According to SevenNet-l3i5 (machine-learned potential), TiV5Cr2 in I4/mmm has a C44 of 32.05 GPa, a VRH Poisson's ratio of 0.407, a speed of sound (longitudinal, polycrystalline) of 6.199 km s⁻¹, a polycrystalline shear wave velocity of 2.460 km s⁻¹ and a θD from elastic constants of 350.6 K.

According to r2SCAN+D3(BJ), skippenite (Bi2Se2Te) in R-3m has an electron band mass of 0.15 m_0.

According to TPSS, Ni3Ti in Pmmn, #59 (remark: doubtful: it includes the strain energy of another functional's geometry) has a relative energy E_rel (reference: P63/mmc structure) of 55.02 meV atom⁻¹.

According to r2SCAN+D4, C18H10Cl2O2S2 in P-1, #2 (at 2 GPa) has a theoretical Eg^dir of 1.340 eV. As measured, C18H10Cl2O2S2 (P-1) at ambient pressure has an optical gap of 2.08 eV (295 K, optical spectroscopy).